DFT results

formula	symmetry	system	theory	remark	result	measured
CSi7Sn8	P1, #1	Bi on the Si site (Bi_{Si}) (site 7 of 7), 1 in every 14 substituted	HSE	-	average DOS within approximately ±0.4 eV of the Fermi level 0.116 states/eV per atom	-
Cd3Mg2SSe4	Cm, #8	neutral native S interstitial (S_{i}), simulation box of 30 atoms	HSE	-	computed largest gap near EF 2.148 eV; computed energy gap between occupied and unoccupied states 2.148 eV	-
AgPt4	-	(101) slab, ≈10-Å-thick layer, film plane {531} in the underlying cubic frame, outermost Pt exchanged for Pd	HSE	-	average DOS within approximately ±0.2 eV of the Fermi level 0.781 states/eV per atom	-
Ba2LaRuO6	R-3	-	LC-ωPBE	not the ground state	computed largest gap near EF 7.860 eV; computed energy gap between occupied and unoccupied states 7.860 eV; highest spin moment of any atom 2.000 μB	Ba2LaRuO6 (P-1): ordered moment = 1.96 μB (powder, for Ru, neutron diffraction)
HfZrTiTe6	P3m1	Bi substituting for Hf, 1 in 4	rVV10	-	substitution energy E_sub 2.67 eV	-
Fe4Ni	R-3m	(10-11) surface, 6.3 Å film	EAM (force field)	-	surface formation energy 1.63 J/m²	-
(110)-oriented GaIrMgTi surface	F-43m, #216	6.6 Å slab	GAM	doubtful: it includes the strain energy of another functional's geometry	surface formation energy 2.07 J/m²	-
Cd2Hg2Se3Te	P3m1, #156	Sb on the Se site (Sb_{Se}) (next to 1 Cd and 3 Hg), 1 in every 12 substituted	r²SCAN	-	substitution energy E_sub 1.52 eV	-
AsCl6Li2Rb	R-3, #148	-	HSE	-	V/N 27.8 A^3/atom	-
AlIr2Zn	P4/mmm, #123	-	MACE-MPA-0 (machine-learned potential)	-	C44 126.6 GPa; ν (Hill average) 0.293; longitudinal acoustic velocity (polycrystalline average) 5.150 km/s; isotropic aggregate VS 2.788 km/s; θD from the mean sound velocity 386.6 K	-
Sr6SiSn2	P-62m	(10-10) surface, 22.4 Å film	PET-MAD-S 1.6 (machine-learned potential)	-	surface formation energy 0.65 J/m²	-
ScCuSSe	C2/m	(100) surface, 12.4 Å film	r²SCAN	-	computed Eg 0.93 eV	-
(100)-oriented CoV7 surface	I4/mmm, #139	10.3 Å slab	HSE	-	average DOS within approximately ±0.2 eV of the Fermi level 0.638 states/eV per atom	-
(010)-oriented HgTe5Zn4 surface	Imm2, #44	10.9 Å slab	HSE	-	ionization potential (IP) 5.47 eV	-
InGa4P5	R3m	(11-20) surface, 7.8 Å film	HISS	-	computed Eg 2.22 eV	-
FeIr3	P4/mmm, #123	Pd on the Fe site (Pd_{Fe}), 1 in every 8 substituted	HSE	doubtful	substitution energy E_sub 1.32 eV	-
La4MnOSe6	P6_3mc, #186	Sr on the La site (Sr_{La}) (site 1 of 2), 1 in every 8 substituted	PBEsol+U	-	net spin magnetisation per cell 9.008 μB; highest spin moment of any atom 4.515 μB	-
MoS2Te2W	-	2D slab	GGA-PBEsol	doubtful	ionization potential (IP) 4.45 eV	-
(111)-oriented Bi2Mg6N surface	Fm-3m, #225	10.4 Å slab	GGA-PBEsol	-	surface formation energy 0.58 J/m²	-
PbS2Zn	P3m1, #156	-	r2SCAN+D3(BJ)	-	unit-cell parameter a 3.863 angstrom; c-axis lattice parameter 15.21 angstrom	-
BaFeO5Sr2	-	(010) slab, around 12 Å in thickness, indices relative to the ordered structure's axes	vdW-DF-cx	doubtful	work function φ 3.22 eV	-
delta-Al3Ni2	P-3m1	-	r2SCAN+rVV10	-	V/N 13.4 A^3/atom	-
Ag2SrTe2	P-3m1, #164	-	LDA	-	computed Eg 0.69 eV	-
(0001)-oriented Co surface	P6/mmm, #191	5.6 Å slab	LDA	-	work function φ 4.66 eV	Co (P63/mmc): work function = 5.2 eV (single crystal, (0001) face, angle-resolved photoemission)
LaOTe	Cmce, #64	-	r²SCAN	-	unit-cell parameter a 14.11 angstrom; b lattice parameter 6.358 angstrom; c-axis lattice parameter 6.349 angstrom; volumetric mass density 6.587 g/cm3; average nearest-neighbour interatomic distance 2.553 angstrom; average distance from La to its 4 nearest neighbors 2.478 angstrom	-
Zr3NiAuCuAl3	P3	-	r²SCAN	-	unit-cell parameter a 6.637 angstrom; c-axis lattice parameter 4.001 angstrom	-
Sc2PTe2	-	sheet	r2SCAN+SOC	-	average DOS within approximately ±0.4 eV of the Fermi level 0.455 states/eV per atom	-
(111)-oriented Ca2H6Ru surface	Fm-3m, #225	8.2 Å slab	HSE12s	-	E_vac − E_CBM 0.88 eV	-
InAl3Sb4	P-4m2	Sn substituting for Sb (next to 4 Al), 1 in 16	mBEEF	-	computed largest gap near EF 1.069 eV; computed energy gap between occupied and unoccupied states 0.000 eV	-
Mg3Zn3S4Te2	P3m1	neutral Te vacancy (next to 4 Mg), 36-atom cell	HSE	-	computed largest gap near EF 1.064 eV; computed energy gap between occupied and unoccupied states 1.064 eV	-
CaMg2Cu2	I4/mmm	Co substituting for Cu, 1 in 10	HSE	doubtful: it includes the strain energy of another functional's geometry	substitution energy E_sub 1.75 eV	-
CoEuGe3	I4mm, #107	Sb on the Ge site (Sb_{Ge}) (6-fold site), 1 in every 15 substituted	SevenNet-0 (machine-learned potential)	-	substitution energy E_sub 0.17 eV	-